DFT results

Cr4NbN5 (space group P-6m2, no. 187)
functional: r2SCAN
volume: 9 Å3/atom

RbCdSb (space group P4/nmm)
functional: r2SCAN+rVV10
volume: 34 Å3/atom

Ca3Mg3PdAl2 (space group P-62m, no. 189)
functional: LDA
volume: 23 Å3/atom

Ru2BeO (space group P3m1, no. 156), spin polarisation off
functional: r2SCAN
volume: 10 Å3/atom

Mg2In (space group P-62m, no. 189)
functional: r2SCAN
volume: 23 Å3/atom

TaSeS (space group P21/m)
functional: r2SCAN
volume: 22 Å3/atom

KSbO3 (space group Pm-3m, no. 221)
functional: r2SCAN+rVV10
volume: 12 Å3/atom
expt.: KSbO3 (R-3): volume = 15.11 Å³/atom (diffraction)

PtI2Br2 (space group I4/mmm)
functional: rev-vdW-DF2
volume: 29 Å3/atom